| Crystal | Space group | Case | Theory | Remark | Result | expt. |
|---|---|---|---|---|---|---|
| NbBr4 | C2/m | +4.5% biaxial strain in the (100) plane | PBE0 | - | calculated E_gap 2.4 eV | - |
| Hf2S | P63/mmc | -2.4% biaxial strain in the (0001) plane, other dimensions held | SevenNet-l3i5 (machine-learned potential) | - | E(ε) − E(0) 22.36 meV per atom; mean biaxial stress (tension positive) -8.012 GPa | - |
| pyrochlore Sb2Mn2O7 | - | - | SevenNet-l3i5 (machine-learned potential) | not the ground state | elastic constant C11 306.9 GPa; elastic constant C12 152.3 GPa; elastic constant C44 -1332 GPa | - |
| Sb2Se3 | C2/m | - | PET-OMat-S+D3(BJ) (machine-learned potential) | - | cell volume per atom 27 A^3/atom | Sb2Se3 (Pnma): volume = 26.92 Å³/atom (diffraction) |